Simulation summary

Formula	Space group	System	Functional	Remark	Result	experiment
In3GaP2As2	Cm	(010) surface, 8.3 Å film	MS2	doubtful: it includes the strain energy of another functional's geometry	γ<sub>surf</sub> 0.63 J/m²	-
Mo<sub>2</sub>S<sub>3</sub>Se	P-3m1, No. 164	P dopant on a S site (site 1 of 3), site fraction 1/18	PBE+D3(BJ)	-	lattice parameter along the a axis 3.184 Å; unit-cell edge length c 24.27 Å; mean dopant–neighbour distance over the 3 closest atoms 2.408 Å; change in cell volume per atom -0.612 %	-
Cu2GaAlO4	C2/m	neutral H interstitial, under +2.4% of biaxial strain in the (10-10) plane, 32-atom cell	GGA-PBEsol	-	maximum displacement of a host atom from its unrelaxed position 0.038 Å	-
VPdNi (110) surface	Imm2, No. 44	film thickness 4.3 Å	GGA-PBE	-	γ<sub>surf</sub> 1.81 J/m²	-
inverse spinel Cd<sub>2</sub>SnO<sub>4</sub>	Imma, No. 74	F dopant on an O site (next to 3 Cd and 1 Sn), site fraction 1/16	GGA-PBE	-	substitution energy E<sub>sub</sub> -0.99 eV	-
In<sub>2</sub>GaAl<sub>3</sub>P<sub>3</sub>As<sub>3</sub> (010) surface	Cm, No. 8	film thickness 18.2 Å	GGA-PBEsol	-	calculated bandgap energy 1.01 eV	-
hexagonal CdS (10-10) surface	-	film thickness 7.1 Å	GGA-PBEsol	-	γ<sub>surf</sub> 0.38 J/m²	-
BiSb<sub>3</sub>Sn<sub>4</sub>O<sub>14</sub>	R-3m, No. 166	-	LAK	doubtful: it includes the strain energy of another functional's geometry	enthalpy of formation -1.63 eV atom⁻¹	-
pyrite PdSe<sub>2</sub>	-	Au dopant on a Pd site, site fraction 1/8	GGA-PBE	-	N(E) within ~0.4 eV of E<sub>F</sub> 0.564 states/eV per atom	-
NbMoAs4	C2/m	(100) surface, 4.2 Å film	GGA-PBE	-	γ<sub>surf</sub> 0.51 J/m²	-
α-MgH<sub>2</sub> (100) surface	P4<sub>2</sub>/mnm, No. 136	film thickness 20.1 Å	SevenNet-l3i5 (machine-learned potential)	-	γ<sub>surf</sub> 0.51 J/m²	-
Ti<sub>3</sub>NbCN<sub>3</sub> (11-20) surface	R3m, No. 160	film thickness 6.0 Å	GGA-PBEsol	-	γ<sub>surf</sub> 3.08 J/m²	-
Ni2PAsS2	P21	(001) surface, 16.9 Å film	GGA-PBE	-	N(E) within ~0.2 eV of E<sub>F</sub> 0.509 states/eV per atom	-
Ge<sub>3</sub>C	P-4m2, No. 115	-	AM05	-	cell volume per atom 17.1 A^3/atom	-
In<sub>2</sub>GaPAs<sub>2</sub> (010) surface	Cm, No. 8	film thickness 6.2 Å	revTPSS	-	electron affinity χ 4.64 eV	-
MoSi2-type CuZr<sub>2</sub> (001) surface	-	film thickness 11.0 Å	GGA-PBEsol	-	electron work function 4.05 eV	-
B2 NiAl (110) surface	-	film thickness 16.2 Å	AM05	doubtful: it includes the strain energy of another functional's geometry	γ<sub>surf</sub> 2.03 J/m²	-
Fe<sub>2</sub>CoNiB<sub>4</sub>	Pm, No. 6	Cu dopant on a Fe site (site 1 of 2), doped with 25% copper	GGA-PBEsol	-	lattice parameter along the a axis 3.925 Å; lattice parameter b 3.019 Å; unit-cell edge length c 5.222 Å; mean dopant–neighbour distance over the 7 closest atoms 2.157 Å; change in cell volume per atom 0.994 %	-
Ti4Ni4SnGeSi2	Pm	-	revPBE	-	N(E) within ~0.4 eV of E<sub>F</sub> 0.580 states/eV per atom	-
ε-TiH<sub>2</sub> (101) surface	I4/mmm, No. 139	film thickness 12.6 Å	GGA-PBE	-	calculated bandgap energy 0.00 eV	bulk TiH2 (Fm-3m): band gap 0 eV (metallic, no gap)
ZrNbN<sub>2</sub>	P-6m2, No. 187	-	LDA	-	N(E) within ~0.4 eV of E<sub>F</sub> 0.380 states/eV per atom	-
Ni<sub>5</sub>PtSi<sub>3</sub>	Amm2, No. 38	-	AM05	doubtful: it relaxed to a cell whose proportions differ from the given one's by over 8%	enthalpy of formation -0.63 eV atom⁻¹	-
hcp Zn	P63/mmc	Ga substituting for Zn, 1 in 36	r²SCAN	-	N(E) within ~0.4 eV of E<sub>F</sub> 0.179 states/eV per atom	-
wurtzite SnC (11-20) surface	-	H-capped slab of thickness 8.9 Å	GGA-PBEsol	-	z<sub>max</sub> − z<sub>min</sub> of the non-H nuclei in the slab 7.094 Å; minimum interatomic distance excluding H atoms 2.158 Å	-
ε-Au<sub>3</sub>In (100) surface	-	film thickness 4.7 Å	PET-OMat-S (machine-learned potential)	-	γ<sub>surf</sub> 0.53 J/m²	-
Ti<sub>4</sub>CN	C2/m, No. 12	-	LDA	-	N(E) within ~0.4 eV of E<sub>F</sub> 0.622 states/eV per atom	-
Pt3TeSSe4	Cm, no. 8	neutral tellurium antisite on the selenium site (TeSe) (site 4 of 4), 27-atom simulation cell	rev-vdW-DF2	-	N(E) within ~0.4 eV of E<sub>F</sub> 0.287 states/eV per atom	-
ZrTiN<sub>2</sub>	C2/m, No. 12	-	GGA-PBE	-	enthalpy of formation -1.71 eV atom⁻¹	-
SnPbS2	P4/mmm	-	GGA-PBEsol	-	lattice parameter along the a axis 4.122 Å; unit-cell edge length c 5.824 Å; density 6.545 g/cm³; average nearest-neighbor distance 2.912 Å; shortest interatomic contact 2.912 Å	SnPbS2 (teallite, GeS type, Pnma): density 6.501 g/cm³ (298 K, X-ray diffraction)
SbNbSe<sub>4</sub>	-	ultrathin sheet, +3% in-plane biaxial strain	GGA-PBE	-	lattice parameter along the a axis 3.840 Å; lattice parameter b 7.035 Å; thickness excluding van der Waals radii 3.025 Å	-
MgAg	R-3m, No. 166	neutral Ag-on-Mg antisite, 32-site supercell	GGA-PBE	-	N(E) within ~0.4 eV of E<sub>F</sub> 0.320 states/eV per atom	-
Ga<sub>2</sub>Al<sub>2</sub>As<sub>3</sub>Sb	R3m, No. 160	neutral As monovacancy (site 3 of 3), 32 atoms per supercell, pure elements as reference	PW91	doubtful: it includes the strain energy of another functional's geometry	E<sub>form</sub> 2.84 eV	-